MS1 run on Ba4TiRu3O12 (R-3m), at 7.5 GPa finished: largest atomic spin magnetic moment = 1.099 μB
HSE06 run on CuFeS₂ (I4̄, No. 82), +4.5% axial strain along [001] at fixed cross-section finished: largest atomic spin magnetic moment = 3.671 μB [experiment: unstrained CuFeS2 (chalcopyrite, tetragonal, I-42d): ordered moment = 3.23 μB (for Fe, 300 K, powder neutron diffraction)]
r2SCAN+SOC run on BaIrPtO₆ (P312, No. 149), +1% (0001) biaxial strain finished: largest atomic spin magnetic moment = 1.156 μB, max. abs. orbital moment on a single atom = 0.031 μB
r2SCAN run on NaCo₄F₁₃ (I4̄, No. 82) finished: largest atomic spin magnetic moment = 3.150 μB
PBEsol+SOC run on GdLuO₃ (P6₃/mmc, No. 194), lattice fixed to that of GdScO₃ finished: largest atomic spin magnetic moment = 6.719 μB, max. abs. orbital moment on a single atom = 0.020 μB
SCAN+rVV10 run on MnGe4S5 (I4), spins alternating (101) planes finished: largest atomic spin magnetic moment = 4.301 μB
HSE06+D3(BJ) run on ordered TiS₁.₂₅Se₀.₅Te₀.₂₅ (P3m1, No. 156), lattice fixed to that of Mo₄S₅Se₂Te finished: largest atomic spin magnetic moment = 0.541 μB
LDA run on Ca2CrO3I (P4/nmm), on the lattice of Ca2CrO3Br finished: largest atomic spin magnetic moment = 2.198 μB
LDA run on CdMoF₆ (R3̄, No. 148) finished: largest atomic spin magnetic moment = 1.588 μB
MS-PBEl run on MnTe (F-43m), -0.75% biaxial strain in the (111) plane finished: largest atomic spin magnetic moment = 4.447 μB [experiment: unstrained MnTe (NiAs type, P63/mmc): ordered moment = 5 μB (for Mn)]
WC run on Ba₂Ni₃Sb₂O₂ (I4/mmm, No. 139) (remark: doubtful) finished: largest atomic spin magnetic moment = 0.629 μB
HSE06 run on Cu₂CrSiSe₄ (Pmn2₁, No. 31) finished: largest atomic spin magnetic moment = 3.697 μB
HSE06 run on V₅S₈ (C2/m, No. 12), +1.5% biaxial strain in (100), no Poisson relaxation finished: largest atomic spin magnetic moment = 1.979 μB [experiment: unstrained V5S8 (C2/m): ordered moment = 1.5 μB (for V, neutron diffraction)]
PBE+U run on KFe₄F₁₃ (I4̄, No. 82) finished: largest atomic spin magnetic moment = 4.400 μB
HSE06 run on Ba3FeSn2O9 (P-3m1), at 5 GPa finished: largest atomic spin magnetic moment = 3.780 μB
HSE06 run on Ba₂LuRuO₆ (Fm3̄m, No. 225), relaxed from P1̄ (remark: not the ground state) finished: largest atomic spin magnetic moment = 2.141 μB, relative energy E_rel (reference: Fm3̄m structure) = 0.00 meV/atom [experiment: ordered moment = 2.43 μB (powder, for Ru, 5 K, elastic neutron scattering)]